{"compound": "ScAgSn", "space_group": "P-62m", "method": "optB86b-vdW", "near-Fermi-level density of states (DOS, window half-width ≈ 0.2 eV) [states/eV per atom]": 0.220}
{"compound": "Ga3AlP3As", "space_group": "Cm", "system": "+3% biaxial strain in the (010) plane", "method": "MACE-MPA-0 (machine-learned potential)", "mean atomic volume [Å3/atom]": 22}
{"compound": "orthorhombic CrO3", "space_group": "Ama2", "system": "under biaxial strain of -3.6% in the (001) plane, other dimensions fixed", "method": "r²SCAN+rVV10", "remark": "doubtful: the k-points may have missed a band edge, or a crossing of bands", "conduction-band effective mass [m_e]": 4.78}
{"compound": "rhombohedral MgCoO2", "space_group": "R-3m", "method": "PET-OMat-S (machine-learned potential)", "remark": "without LO-TO splitting", "maximum zone-center phonon frequency (no LO-TO splitting) [cm^-1]": 542}
{"compound": "B2 TaRu", "observed": "volume 16.19 Å³/atom (diffraction)", "method": "DFT (PBEsol)", "mean atomic volume [Å3/atom]": 15}
{"compound": "cubic Nb", "space_group": "Im-3m", "system": "under biaxial strain of +2% in the (001) plane, other dimensions fixed", "method": "DFT (PBEsol)", "avg. NN distance rNN [Å]": 2.870, "smallest first-neighbour distance of niobium [Å]": 2.870, "distance from Nb to its farthest first-shell neighbor [Å]": 2.870}
{"compound": "hexagonal Ta5P6", "space_group": "P6_3/mcm", "system": "uniaxial ε_[11-20] = +3%, ε⊥ = 0", "method": "DFT (PBE)", "near-Fermi-level density of states (DOS, window half-width ≈ 0.4 eV) [states/eV per atom]": 0.436, "strain energy [meV/atom]": 10.20, "axial stress under uniaxial loading (tensile positive) [GPa]": 6.457}
{"compound": "1T-TaSe2", "system": "-3% equibiaxial strain in (0001)", "method": "DFT-LDA", "near-Fermi-level density of states (DOS, window half-width ≈ 0.2 eV) [states/eV per atom]": 0.434, "Fermi velocity averaged over the Fermi surface [10⁵ m/s]": 6.712, "strain energy [meV/atom]": 23.35, "mean in-plane stress (negative in compression) [GPa]": -6.311}
{"compound": "cubic Na2MnF6", "space_group": "Fm-3m", "method": "DFT (PBE)", "total magnetic moment per atom [Bohr magnetons per atom]": 0.3}
{"compound": "monoclinic GeTi5C5Sn", "space_group": "Cm", "method": "DFT-LDA", "E_form [eV per atom]": -0.2}
{"compound": "GeSb2Te4", "space_group": "R3m", "system": "+3% biaxial strain in the (0001) plane, other dimensions held", "method": "rev-vdW-DF2", "strain energy [meV/atom]": 15.01, "mean in-plane stress (negative in compression) [GPa]": 2.486}
{"compound": "GaAl2Sb3", "space_group": "Imm2", "system": "+2.25% uniaxial strain along [010]", "method": "HSE06@PBE", "calculated minimum direct band gap [eV]": 1.440}
{"compound": "tetragonal ordered LiTa0.5Nb0.5O3", "space_group": "P4/m", "method": "MACE-MPA-0 (machine-learned potential)", "G_VRH [GPa]": 92.71, "E_VRH [GPa]": 227.9, "elastic tensor component C11 [GPa]": 223.2, "elastic tensor component C12 [GPa]": 96.18, "elastic tensor component C13 [GPa]": 57.44, "elastic tensor component C33 [GPa]": 423.1}
{"compound": "cubic Li2AgAl", "space_group": "Fm-3m", "method": "vdW-DF2", "compression modulus [GPa]": 39}
{"compound": "trigonal Sn2Ge5C", "space_group": "P3m1", "method": "MACE-MPA-0 (machine-learned potential)", "E_form [eV per atom]": 0.4}
{"compound": "monoclinic ordered In0.5Ga0.5P", "space_group": "Cm", "system": "+1.5% [100] uniaxial strain", "method": "PET-OMat-S (machine-learned potential)", "strain energy [meV/atom]": 1.733, "axial stress under uniaxial loading (tensile positive) [GPa]": 1.533}
{"compound": "orthorhombic NiCu3Al4", "space_group": "Pmmm", "method": "DFT (PBEsol)", "a [Å]": 2.893, "b-axis lattice constant [Å]": 4.175, "c-axis lattice parameter [Å]": 8.321, "mass density [g/cm3]": 5.904, "avg. NN distance rNN [Å]": 2.510, "smallest first-neighbour distance of aluminum [Å]": 2.477}
{"compound": "1T-NbTe2", "space_group": "P-3m1", "system": "+3% equibiaxial strain in (0001)", "method": "DFT-LDA", "near-Fermi-level density of states (DOS, window half-width ≈ 0.2 eV) [states/eV per atom]": 0.695, "Fermi velocity averaged over the Fermi surface [10⁵ m/s]": 4.167}
{"compound": "tetragonal YPaO4", "space_group": "I4_1/amd", "system": "under biaxial strain of +4.5% in the (001) plane, other dimensions fixed", "method": "DFT (PBEsol)", "static εr": 35}
{"compound": "InGaScAlS6", "space_group": "Cm", "method": "SevenNet-0 (machine-learned potential)", "G_VRH [GPa]": 21.21, "E_VRH [GPa]": 56.76, "Poisson's ratio νH in the Hill approximation": 0.338, "longitudinal acoustic velocity (polycrystalline average) [km/s]": 4.900, "isotropic aggregate VS [km/s]": 2.424, "Debye temperature from elastic constants [K]": 295.3}
{"compound": "rhombohedral ordered MgSn0.5Si0.5O3", "space_group": "R3", "method": "PBE+D3(BJ)", "mean atomic volume [Å3/atom]": 10}
{"compound": "NaLiMg2F6", "space_group": "Amm2", "method": "r2SCAN meta-GGA", "distance from Li to its farthest first-shell neighbor [Å]": 1.970}
{"compound": "cubic Fe7Co", "space_group": "Im-3m", "system": "-2.4% equibiaxial strain in (001)", "method": "DFT (PBEsol)", "mass density [g/cm3]": 8.730, "avg. NN distance rNN [Å]": 2.405, "smallest first-neighbour distance of cobalt [Å]": 2.405, "distance from Co to its farthest first-shell neighbor [Å]": 2.405, "ε⊥ (normal to the (001) plane) [%]": 2.732}
{"compound": "RuPd4AlI2", "system": "two-dimensional crystal, isotropic in-plane strain of +2%", "method": "CHGNet 0.3.0 (machine-learned potential)", "strain energy [meV/atom]": 4.055, "mean in-plane stress (σxx + σyy)/2 (negative in compression) [N/m]": 1.492}